[GFN1-xTB (tight binding)] InGaAlP3 (P3m1) (remark: without LO-TO splitting): highest optical phonon frequency at Γ = 379 cm^-1
[PBE] TaVO4 (Cmmm): Fermi-level density of states = 0.475 states/eV per atom, spin polarization near the Fermi level = 95.91 %, largest local spin magnetic moment μ_spin = 1.755 μ_B
[rSCAN] PbSnAs2 (P-6m2) (remark: doubtful): average DOS within approximately ±0.2 eV of the Fermi level = 0.217 states/eV per atom
[PBEsol] ordered Mg0.5Zn0.5Se (P3m1): C13 = 36.75 GPa, C33 = 96.20 GPa, C44 = 15.21 GPa
[PET-OMat-S (machine-learned potential)] Ir2TlPb2 (P-3m1), ε = +2.4% along [0001], all other strain components zero: ΔE vs. the undeformed cell = 4.079 meV per atom, uniaxial stress (+ tensile, − compressive) = 2.324 GPa
[SevenNet-l3i5 (machine-learned potential)] γ′-Co4N, +2.4% uniaxial strain parallel to [111]: atomic volume = 10.4 Å^3/atom
[SevenNet-0 (machine-learned potential)] ordered In0.5Ga0.5N (P6_3mc), under 4 GPa: atomic volume = 12.7 Å^3/atom
[TPSS] willemite-II Si3N4 (I-43d): atomic volume = 9.7 Å^3/atom; vs experiment: Si3N4 (P63/m): volume = 10.42 Å³/atom (diffraction)
[PBE] CdZnSiO4 (Pmma) (remark: doubtful): m_h* (harmonic average over directions) = 2.750 m_0
[MACE-MPA-0 (machine-learned potential)] ordered Ga0.75Al0.25As0.25Sb0.75 (P3m1), +1% biaxial strain parallel to (10-10): ΔE vs. the undeformed cell = 1.760 meV per atom, average in-plane normal stress (+ tensile, − compressive) = 0.981 GPa
[MACE-MPA-0 (machine-learned potential)] Ti3Co3GeSi2 (P-62m): C44 = 115.8 GPa, polycrystalline Poisson's ratio ν (Hill average) = 0.316, longitudinal wave velocity of the polycrystalline aggregate = 6.738 km/s, shear sound speed (polycrystalline) = 3.494 km/s, elastic Debye temperature θ_D = 491.7 K
[r2SCAN] TaMoN (P4/nmm), -2.25% biaxial strain in the (110) plane: length of lattice vector a = 3.066 Å, c = 7.659 Å, density = 13.43 g/cm³, mean nearest-neighbour distance = 2.154 Å, shortest bond length from Ta to its first coordination sphere = 2.155 Å, longest Ta–X distance (X = first-shell neighbor) = 2.231 Å; vs experiment: unstrained TaMoN (Z phase, filled θ-CuTi type, P4/nmm): a = 3.081, c = 7.8 Å
[PBE] AuSbO2 (R-3m) (remark: doubtful): average DOS within approximately ±0.2 eV of the Fermi level = 0.061 states/eV per atom
[HSE06] SiC (P3m1), -3% biaxial strain in the (10-10) plane: calculated VBM–CBM gap = 2.41 eV; vs experiment: unstrained SiC (phase not stated): band gap = 2.86 eV (298 K, one of two polymorphs)
[r²SCAN0] HfSn3S3Se5 (Pm), -1.5% biaxial strain in the (001) plane (remark: doubtful: the step to a band edge, which was taken from another method's bands, may not hold here): calculated min. direct gap = 1.622 eV
[PBEsol] Sr2AgGaO4 (P4/mmm) (remark: doubtful: it includes the strain energy of another functional's geometry): E_f = -2.07 eV/atom